Calculated properties

compound, space group, case, method, remark, highest zone-center phonon frequency [cm⁻¹], experimental value
Ta2O5 (tantalum pentoxide), Cmmm, -, r2SCAN+D3(BJ)-ATM, without LO-TO splitting, 866, -
Sr2PtO4, Cmmm, -, PBEsol, without LO-TO splitting, 526, -
Tl2Ag2SeTe, P-6m2, -, MACE-MPA-0 (machine-learned potential), without LO-TO splitting, 158, -
CaSnI4, C2/m, -, rVV10, without LO-TO splitting, 186, -
Zr2AgAl, Pmmm, -, PBEsol, without LO-TO splitting, 287, -
PbTe (lead telluride), P63/mmc, +1.6% uniaxial strain along [11-20], HSE06, without LO-TO splitting, 107, "unstrained PbTe (Fm-3m): highest zone-centre phonon 31.69 cm⁻¹ (300 K, zone-centre TO phonon)"
AlPS4 (aluminum thiophosphate), I-4, +0.5% biaxial strain in the (001) plane, PBEsol, without LO-TO splitting, 543, -
Mg2HfO4, Fd-3m, at 16 GPa, r²SCAN, without LO-TO splitting, 865, -
Si3Se4, Pbam, "+1.6% uniaxial strain along [010], other dimensions held", PBEsol, "doubtful: a control may not isolate what it is meant to, or may not be quite as described; without LO-TO splitting", 378, -
tetragonal perovskite barium titanate, -, "-2.4% biaxial strain in the (110) plane, other dimensions held", PBEsol, without LO-TO splitting, 511, "unstrained BaTiO3 (P4mm): highest zone-centre phonon 515 cm⁻¹ (single crystal, Raman)"
MnFe2Si, Fm-3m, -0.75% uniaxial strain along [001], PBEsol, without LO-TO splitting, 352, -
HfCu, P4/nmm, -, MACE-MPA-0 (machine-learned potential), without LO-TO splitting, 155, -
Nb2C (diniobium carbide), P-3m1, "+2.4% biaxial strain in the (10-10) plane, other dimensions held", HSE06, without LO-TO splitting, 630, -
CaCdO2, R-3m, -, PET-OMAD-S (machine-learned potential), without LO-TO splitting, 442, -
Ta3Al5, Cmmm, -, PBEsol, without LO-TO splitting, 348, -
NaLiAgBi, F-43m, -, PET-MAD-S 1.6 (machine-learned potential), without LO-TO splitting, 236, -
LaTi2SnC, P4/mmm, -, PET-OMat-S (machine-learned potential), without LO-TO splitting, 492, -
BaSrAg, I4mm, -, PET-MAD-S 1.6 (machine-learned potential), without LO-TO splitting, 102, -
Cu2ZrAs2, P-3m1, -, r²SCAN, without LO-TO splitting, 231, -
L12 CrNi3, Pm-3m, +1% uniaxial strain along [001], PBEsol, without LO-TO splitting, 287, -
CdTlAs3O6, R3, -, HSE06, without LO-TO splitting, 834, -
PbZn3Se2Te2, Cm, -, PBEsol, without LO-TO splitting, 219, -
tiemannite (mercury selenide), -, -1.5% uniaxial strain along [111], PBEsol+D3(BJ), without LO-TO splitting, 139, unstrained HgSe (F-43m): highest zone-centre phonon 132 cm⁻¹ (far-infrared reflectivity)
SiGe, P63mc, -0.5% biaxial strain in the (10-10) plane, PET-MAD-S 1.6 (machine-learned potential), without LO-TO splitting, 416, "Si0.5Ge0.5 (diamond-type random alloy, Fd-3m): highest zone-centre phonon 490 cm⁻¹ (film, 300 K, Raman scattering)"
TiSn2S3Se3, P3m1, -, PET-OMAD-S+D3(BJ) (machine-learned potential), without LO-TO splitting, 338, -
AuBiOTe, P4/nmm, -, PBEsol, without LO-TO splitting, 366, -
CdHgZn2Te4, Cm, -, PET-OMat-S (machine-learned potential), without LO-TO splitting, 166, -
TiTa4, R-3m, -2.4% biaxial strain in the (0001) plane, PET-OMAD-S (machine-learned potential), without LO-TO splitting, 207, -
TlSe-type InGaTe2, -, at 2 GPa, LDA, without LO-TO splitting, 225, -
stannite Cu2HgGeTe4, I-42m, -, r²SCAN, without LO-TO splitting, 221, -
TaWGeSi3, P4mm, -1.6% biaxial strain in the (100) plane, r²SCAN, without LO-TO splitting, 408, -
Ca4BiSe2I, I4/mmm, -, LDA, without LO-TO splitting, 222, -